DFT results

Formula	Space group	experiment	Functional	Volume [Å³/atom]
tetragonal SnF$_{2}$	P4$_{2}$/mnm, no. 136	SnF2 (P212121): volume 18.11 Å³/atom (diffraction)	r2SCAN	19
tetragonal FeRhAl$_{2}$	I4/mmm, no. 139	-	r2SCAN	13
tetragonal Y$_{2}$MgAg$_{5}$	I4/mmm, no. 139	-	r2SCAN	21
rhombohedral K$_{4}$Ru(NO$_{2}$)$_{6}$	R-3, no. 148	volume 15.96 Å³/atom (diffraction)	r2SCAN	15
tetragonal CsYSe$_{4}$	P4/nbm, no. 125	-	r2SCAN+rVV10	29
tetragonal SrCu$_{9}$Ge$_{4}$	I4/mcm, no. 140	volume 14.55 Å³/atom (diffraction)	r2SCAN	14
monoclinic MgMnGa	P2$_{1}$/m, no. 11	-	r2SCAN	17
SrY2Ru	P4/mmm	-	r2SCAN	30
orthorhombic Ir$_{2}$Zn$_{2}$B	Cmcm, no. 63	volume 12.73 Å³/atom (diffraction)	r2SCAN	13
Ga2AmCl8	P2/c	-	r2SCAN+rVV10	27
tetragonal Pd$_{2}$CuIn$_{3}$	P4/mmm, no. 123	-	r2SCAN	17
C17H9Cl2NO3Zn	P-1	-	r2SCAN+rVV10	11
hexagonal Mn$_{3}$Ni$_{3}$As$_{2}$P	P-62m, no. 189	-	r2SCAN	13
orthorhombic Rb$_{2}$Ni$_{3}$S$_{4}$	Fmmm, no. 69	-	r2SCAN	22
hexagonal Ca$_{3}$CuIn$_{3}$Si$_{2}$	P-62m, no. 189	-	r2SCAN	22
hexagonal VFeB	P-62m, no. 189	-	r2SCAN	9
tetragonal Au$_{5}$ZnBi	P4/mmm, no. 123	-	r2SCAN	20
C30H44S4	P-1	-	r2SCAN+rVV10	9
Y2Ni3GaSi4	P-4m2	-	r2SCAN	15
monoclinic K$_{2}$Cu$_{2}$MnBr$_{6}$	C2/m, no. 12	-	r2SCAN+U+rVV10	28
monoclinic Ba$_{4}$PtRe$_{2}$O$_{12}$	C2/m, no. 12	-	r2SCAN	15
Ca2Pd7GaP3	I-4m2	-	r2SCAN	17
hexagonal CsSb$_{4}$O$_{6}$Br	P6/mmm, no. 191	-	r2SCAN+rVV10	23
triclinic Ac$_{2}$AsO$_{2}$	P-1, no. 2	-	r2SCAN	23
Y2Ni2Si3	Cmcm	-	r2SCAN	16
triclinic Cu$_{2}$Br$_{13}$	P-1, no. 2	-	r2SCAN+rVV10	31
Ba8NiAgAu2	P2/m	-	r2SCAN	48
half-Heusler GdPdBi	-	-	r2SCAN+rVV10	25
monoclinic Sr$_{2}$MnBr$_{6}$	P2$_{1}$/c, no. 14	-	r2SCAN+U+rVV10	29
orthorhombic CsGdZnPo$_{3}$	Cmcm, no. 63	-	r2SCAN+rVV10	38
hexagonal BiTeI	P6$_{3}$mc, no. 186	-	r2SCAN+rVV10	38
K2CrNpTe4	P2/m	-	r2SCAN+rVV10	33